GaBP2 (R3m), +3% biaxial strain in the (0001) plane by PET-OMAD-S+D3(BJ) (machine-learned potential) => lattice thermal conductivity at 300 K, averaged over x, y and z 36.83 W/mK, κph(300 K) perpendicular to the c axis 36.51 W/mK, c-axis component of the lattice thermal conductivity tensor at 300 K 37.47 W/mK, directionally averaged lattice thermal conductivity at 300 K without isotope scattering 39.19 W/mK
Na2Al2P2S (No. 12) by r2SCAN => lattice thermal conductivity at 300 K, averaged over x, y and z 2.230 W/mK, directionally averaged lattice thermal conductivity at 300 K without isotope scattering 2.232 W/mK
CaCd2Sb2 (No. 164), P = 2 GPa by PBEsol (remark: doubtful) => lattice thermal conductivity at 300 K, averaged over x, y and z 2.170 W/mK, κph(300 K) perpendicular to the c axis 2.248 W/mK, c-axis component of the lattice thermal conductivity tensor at 300 K 2.014 W/mK, directionally averaged lattice thermal conductivity at 300 K without isotope scattering 2.180 W/mK; vs experiment: CaCd2Sb2 (P-3m1) at ambient pressure: thermal conductivity 1.06 W/(m K) (295 K, less the electrons' part, measured total less a negligible Wiedemann-Franz part)
Mg3ZnO4 (No. 47) by PET-OMAD-S (machine-learned potential) => lattice thermal conductivity at 300 K, averaged over x, y and z 16.85 W/mK, directionally averaged lattice thermal conductivity at 300 K without isotope scattering 17.40 W/mK
AgHg2AlSe4 (I-42m) by PBEsol (remark: doubtful: two programs disagree under PBEsol) => lattice thermal conductivity at 300 K, averaged over x, y and z 0.675 W/mK, κph(300 K) perpendicular to the c axis 0.716 W/mK, c-axis component of the lattice thermal conductivity tensor at 300 K 0.594 W/mK, directionally averaged lattice thermal conductivity at 300 K without isotope scattering 0.676 W/mK
SnSi2C3 (No. 44) by r2SCAN => lattice thermal conductivity at 300 K, averaged over x, y and z 133.2 W/mK, directionally averaged lattice thermal conductivity at 300 K without isotope scattering 158.5 W/mK
InB3N4 (No. 215), P = 12 GPa by PET-OMat-S (machine-learned potential) => lattice thermal conductivity at 300 K, averaged over x, y and z 16.45 W/mK, directionally averaged lattice thermal conductivity at 300 K without isotope scattering 16.61 W/mK
Cs2Li4AsSb (No. 25) by PET-MAD-S 1.6 (machine-learned potential) (remark: doubtful) => lattice thermal conductivity at 300 K, averaged over x, y and z 0.893 W/mK, directionally averaged lattice thermal conductivity at 300 K without isotope scattering 0.905 W/mK
LaAgO2 (No. 194) by r2SCAN (remark: doubtful: two programs disagree under PBEsol) => lattice thermal conductivity at 300 K, averaged over x, y and z 10.08 W/mK, κph(300 K) perpendicular to the c axis 9.216 W/mK, c-axis component of the lattice thermal conductivity tensor at 300 K 11.79 W/mK, directionally averaged lattice thermal conductivity at 300 K without isotope scattering 10.16 W/mK
Ga2AlP2As (Imm2), +2% biaxial strain in the (010) plane by PET-OMAD-S (machine-learned potential) => lattice thermal conductivity at 300 K, averaged over x, y and z 29.24 W/mK, directionally averaged lattice thermal conductivity at 300 K without isotope scattering 29.80 W/mK
rock-salt CaSe (No. 225) by r2SCAN => lattice thermal conductivity at 300 K, averaged over x, y and z 16.79 W/mK, directionally averaged lattice thermal conductivity at 300 K without isotope scattering 18.61 W/mK
Cd3Mg2S3Se2 (No. 160) by r2SCAN (remark: doubtful) => lattice thermal conductivity at 300 K, averaged over x, y and z 8.752 W/mK, c-axis component of the lattice thermal conductivity tensor at 300 K 6.475 W/mK, directionally averaged lattice thermal conductivity at 300 K without isotope scattering 9.031 W/mK
GaAlAsSb (P3m1), at 6 GPa by r2SCAN => lattice thermal conductivity at 300 K, averaged over x, y and z 32.07 W/mK, κph(300 K) perpendicular to the c axis 35.41 W/mK, c-axis component of the lattice thermal conductivity tensor at 300 K 25.41 W/mK, directionally averaged lattice thermal conductivity at 300 K without isotope scattering 32.79 W/mK
MgO2 (Pnnm) by PBEsol => lattice thermal conductivity at 300 K, averaged over x, y and z 39.55 W/mK, directionally averaged lattice thermal conductivity at 300 K without isotope scattering 41.59 W/mK
MgZn2O3 (No. 119), P = 2 GPa by PET-OMat-S (machine-learned potential) => lattice thermal conductivity at 300 K, averaged over x, y and z 33.21 W/mK, κph(300 K) perpendicular to the c axis 36.64 W/mK, directionally averaged lattice thermal conductivity at 300 K without isotope scattering 35.80 W/mK
rocksaline MgMoN2 by PET-OMat-S (machine-learned potential) => lattice thermal conductivity at 300 K, averaged over x, y and z 51.11 W/mK, κph(300 K) perpendicular to the c axis 63.28 W/mK, c-axis component of the lattice thermal conductivity tensor at 300 K 26.79 W/mK, directionally averaged lattice thermal conductivity at 300 K without isotope scattering 61.24 W/mK